Nd2AuP2O (C2/m): theory against experiment

### Volume
| source | value | notes |
|---|---|---|
| expt. | 19.65 Å³/atom | 293 K, diffraction |
| r2SCAN | 20.19 Å³/atom | calculated |